We ran PBEsol on the (001) surface plane of orthorhombic Ca3TaN3 (No. 63) (7.6 Å slab) and found that its ionization potential is 3.20 eV. We ran r2SCAN on rhombohedral Nb2Mo3 (No. 166) and found that its mean atomic volume is 16.5 A^3/atom. When Ti3Sn5O16 (C2) is calculated with PBEsol, the calculated energy band gap is 2.75 eV. When the (100) surface plane of baryte (barium sulfate) (4.4 Å slab) is calculated with optB88-vdW, the ionization potential is 6.42 eV. We ran r²SCAN+SOC on tetragonal BaGa4Al3 (No. 123) and found that its D(E) averaged from about 0.4 eV below to about 0.4 eV above EF is 0.269 states/eV per atom. When the (110) surface plane of monoclinic BeTlCl3 (No. 12) (13.6 Å slab) is calculated with PBEsol, the calculated direct gap Eg,dir is 4.145 eV. When Cd4Zn3Te7 (Imm2) is calculated with r2SCAN, the lattice constant a is 4.491 Å, the b-axis lattice constant is 4.491 Å and the cell length c is 44.83 Å. When the neutral v_Ni defect in cubic MoNi3 (No. 223) (32-atom supercell) is calculated with r²SCAN+rVV10, the calculated energy gap between occupied and unoccupied states is 0.000 eV. We ran PBEsol on Rh2InSn (I4/mmm) and found that its D(E) averaged from about 0.2 eV below to about 0.2 eV above EF is 0.507 states/eV per atom and its average electron speed at the Fermi level is 4.917 10⁵ m/s. When the (11-20) surface plane of rhombohedral Ti2InS (No. 160) (8.4 Å slab) is calculated with HSE06, the vacuum work function is 3.48 eV. When Sc2PtSn (P4/mmm) is calculated with r2SCAN, the mean atomic volume is 20.4 A^3/atom. When trigonal VMoP2 (No. 164) is calculated with r2SCAN, the mean atomic volume is 13.8 A^3/atom. When the (101) surface plane of tetragonal V8Ru (No. 139) (8.4 Å slab) is calculated with HISS (remark: doubtful: it includes the strain energy of another functional's geometry), the surface formation energy is 2.98 J m-2. When the neutral v_La defect (14-fold site) in orthorhombic La5SnGe2 (No. 69) (32-atom supercell, elemental reference states) is calculated with PBEsol, the formation energy is 1.26 eV. When monoclinic Fr4Mg2SeS3 (No. 8) is calculated with HSE06, the formation energy per atom is -1.32 eV/atom. We ran PBEsol on trigonal Ag5Ge2O6 (No. 162) and found that its D(E) averaged from about 0.4 eV below to about 0.4 eV above EF is 0.136 states/eV per atom. We ran HSE06 on the neutral v_Se defect in tetragonal MgAl2Se4 (No. 82) (56-atom supercell, elemental reference states) (remark: doubtful: it includes the strain energy of another functional's geometry) and found that its formation energy is 3.60 eV. When the (100) surface plane of tetragonal CaCoMnGe2 (No. 119) (5.9 Å slab) is calculated with HSE06, the calculated energy band gap is 0.00 eV. We ran HSE06 on the (110) surface plane of tetragonal Ru2IrSi3 (No. 123) (6.3 Å slab) (remark: doubtful: it includes the strain energy of another functional's geometry) and found that its surface formation energy is 1.23 J m-2. We ran r²SCAN+D3(BJ) on rhombohedral Ba2Pt2Al (No. 166) and found that its mean atomic volume is 32.2 A^3/atom. When Nb3Se4 (P63/m) is calculated with r2SCAN, the lattice constant a is 10.11 Å, the cell length c is 3.475 Å, the theoretical density is 6.418 g/cc, the average nearest-neighbour interatomic distance is 2.608 Å and the minimum distance between any two atoms is 2.588 Å. As measured, it has a = 10.007, c = 3.467 Å (diffraction). When hexagonal Y6PdIn2 (No. 189) is calculated with r2SCAN, the lattice constant a is 8.765 Å and the cell length c is 3.828 Å. When Lu substituting for Ti in MoSi2-type Ti2Pd (I4/mmm) (1 in 18) is calculated with WC, the D(E) averaged from about 0.4 eV below to about 0.4 eV above EF is 0.813 states/eV per atom. We ran LDA on ZrHf2SeS5 (Cm) and found that its mh* (harmonic average over directions) is 0.732 m_e. When the Ti_Si defect in ilmenite-type magnesium metasilicate (substitution level 1/14) is calculated with PBEsol, the substitutional energy is -0.56 eV. When hexagonal Ba2LaAg6 (No. 191) is calculated with HSE06 (remark: doubtful: it includes the strain energy of another functional's geometry), the formation energy per atom is -0.24 eV/atom. When the (110) surface of KF (Pm-3m) (13.5 Å film) is calculated with WC, the surface formation energy is 0.36 J m-2. When the (010) surface plane of orthorhombic TiTaNi2Si2 (No. 38) (7.9 Å slab) is calculated with HSE06 (remark: doubtful: it includes the strain energy of another functional's geometry), the surface formation energy is 2.13 J m-2. When the Ta_Pt defect in 1T-platinum diselenide (No. 164) (substitution level 1/18) is calculated with TASK, the D(E) averaged from about 0.4 eV below to about 0.4 eV above EF is 0.243 states/eV per atom. We ran r2SCAN on the (110) surface plane of orthorhombic La2CoPtGe4 (No. 38) (7.6 Å slab) (remark: doubtful) and found that its net spin moment is 0.03 μB/atom. We ran r2SCAN on the neutral v_O defect (site 3 of 8) in monoclinic Ti3SiO8 (No. 8) (36-atom supercell, elemental reference states) (remark: doubtful) and found that its formation energy is 6.01 eV. When the Cl_C defect (site 1 of 4) in trigonal Hf5ZrC4N2 (No. 156) (substitution level 1/16) is calculated with LDA, the D(E) averaged from about 0.4 eV below to about 0.4 eV above EF is 0.202 states/eV per atom.